[r²SCAN] (201) orthorhombic LuPt₂Si surface (Pnma, #62): work function = 4.28 eV
[RPBE] (001) monoclinic MnRuSb₆ surface (C2/m, #12): adsorption energy of H by RPBE = 0.24 eV, adsorption energy of CO by RPBE = -0.89 eV, adsorption energy of H less that of CO by RPBE = 1.13 eV
[r²SCAN] Zn3Mo2O9 (P21/m): net magnetic moment = 0.00 μB/atom
[r²SCAN] (101̄) monoclinic FeCo₆Al₃ surface (P2₁/m, #11): surface energy = 2.59 J/m2
[r²SCAN+U] γ-Fe2SiO4 (Fd-3m): net magnetic moment = 0.00 μB/atom
[r²SCAN] Ti2ZnN (Cmcm), interstitial Br (remark: with one Zn atom pushed out of its site, with the framework broken): binding energy of one added Br atom = -2.61 eV
[r²SCAN] SrGe(BO3)2 (R-3), neutral O vacancy, O-rich: formation energy = 5.67 eV
[r²SCAN+rVV10] FeIrO4 (I41md): net magnetic moment = 0.00 μB/atom
[r²SCAN] cubic V₆NiRh (Pm3̄, #200): shear modulus = 105 GPa, Young's modulus = 273 GPa
[r²SCAN] orthorhombic Sr₄(CN₂)N₂ (Pnma, #62): net magnetic moment = 0.00 μB/atom
[r²SCAN+U] orthorhombic Tb₂MnSbO₇ (Imma, #74) (remark: 4f moments left out; the magnetic order is undecided): net magnetic moment = 0.00 μB/atom
[r²SCAN+rVV10] (110) chalcopyrite LISe surface: semilocal electron affinity = 4.08 eV, semilocal ionisation energy = 6.30 eV
[r²SCAN] cubic FeRu (Pm3̄m, #221): volume = 13.0 Å³/atom
[r²SCAN] V4MoMn (P4/mmm), (111) surface: surface energy = 2.71 J/m2
[r²SCAN] D019 MoRh3 (P63/mmc): computed band gap = 0.00 eV
[r²SCAN] (110) cubic Ga₁₆PN₁₅ surface (Im3̄m, #229): ionization energy = 5.18 eV
[HSE] Pb3Bi(PO4)3 (Cc): computed band gap = 5.08 eV
[the study of adsorption in HSE06 (starting from r²SCAN's structures)] BaLa2O4 (Pnma), (001) surface: adsorption energy of F by HSE06 = 0.55 eV
[TASK] orthorhombic Ga₂AlN₃ (Imm2, #44): computed band gap = 3.64 eV; vs experiment: Ga2AlN3 (alloy, P63mc): band gap = 4.09 eV (film, photoluminescence peak)
[HSE] triclinic BaTi₆O₁₃ (barium hexatitanate) (P1̄, #2): computed band gap = 4.42 eV
[the study of adsorption in HSE06 (starting from r²SCAN+rVV10's structures)] Zn2TeS (I-42d), (110) surface: adsorption energy of O by HSE06 = 2.01 eV, adsorption energy of S by HSE06 = 0.62 eV, adsorption energy of O less that of S by HSE06 = 1.40 eV
[the study of a defect (r²SCAN, against HSE06's band edges)] cubic In₃Ga₅O₁₂ (Ia3̄d, #230), Alᵢ: defect's formation energy in mid-gap, under the growth that favours it = -1.36 eV, interstitial's formation energy in mid-gap, from its element = -5.00 eV
[r²SCAN] hexagonal Nb₃AsTe₃ (P6₃/m, #176): shear modulus = 48 GPa, Young's modulus = 117 GPa
[r²SCAN+rVV10] (101̄2) hexagonal Sc₂Al surface (P6₃/mmc, #194): surface energy = 1.58 J/m2